Calculated properties

| formula | space group | system | experiment | theory | remark | result |
|---|---|---|---|---|---|---|
| monoclinic CdZn5S3Se3 | Cm, no. 8 | -1.5% biaxial strain in the (001) plane, other dimensions held | - | PBE | - | electron effective mass 0.14 electron masses |
| hexagonal hafnium disulphide | P6_3/mmc, no. 194 | - | - | LDA (VWN) | doubtful: it includes the strain energy of another functional's geometry | energy relative to the octahedral (1T) structure 210.7 meV/atom |
| tetragonal carbon dioxide | I-4m2, no. 119 | - | - | PBEsol+D3(BJ) | - | formation energy -1.07 eV per atom |
| HfTiO4 | Pmc21 | +0.75% biaxial strain in the (100) plane | - | PET-OMAD-S (machine-learned potential) | - | energy relative to the unstrained cell 0.754 meV/atom; mean in-plane stress, positive in tension 1.047 GPa |
| hexagonal Mg2ZnO3 | P-6m2, no. 187 | +0.5% biaxial strain in the (0001) plane | - | PBE | - | volume 11.6 Å³ per atom |
| orthorhombic TaNbAsP | Imm2, no. 44 | +0.5% biaxial strain in the (100) plane | - | PBE | - | volume 16.9 Å³ per atom |
| PtPdAu2 | P2/m | -0.75% uniaxial strain along [100] | - | PBEsol | - | energy relative to the unstrained cell 0.455 meV/atom; uniaxial stress, positive in tension -1.335 GPa |
| cubic BaTiO3 | Pm-3m | +3% biaxial strain in the (001) plane | unstrained BaTiO3 (Pm-3m): volume = 12.86 Å³/atom (diffraction) | rigid-ion Morse (force field) | - | volume 13.2 Å³ per atom |
| CoSb2S4 | - | sheet | - | PBE | - | density of states within about 0.2 eV of the Fermi level 0.393 states/eV per atom; largest spin moment on one atom 0.910 μB |
| CsCl-type PdAl | - | - | - | EAM (force field) | - | elastic constant C11 51.13 GPa; elastic constant C12 95.93 GPa; elastic constant C44 42.91 GPa |
| orthorhombic LaHfNO2 | Pmma, no. 51 | at 9 GPa | - | PBEsol | - | electron effective mass 0.49 electron masses |
| WMoAl10 | P312 | - | - | optB88-vdW | - | calculated band gap 0.00 eV |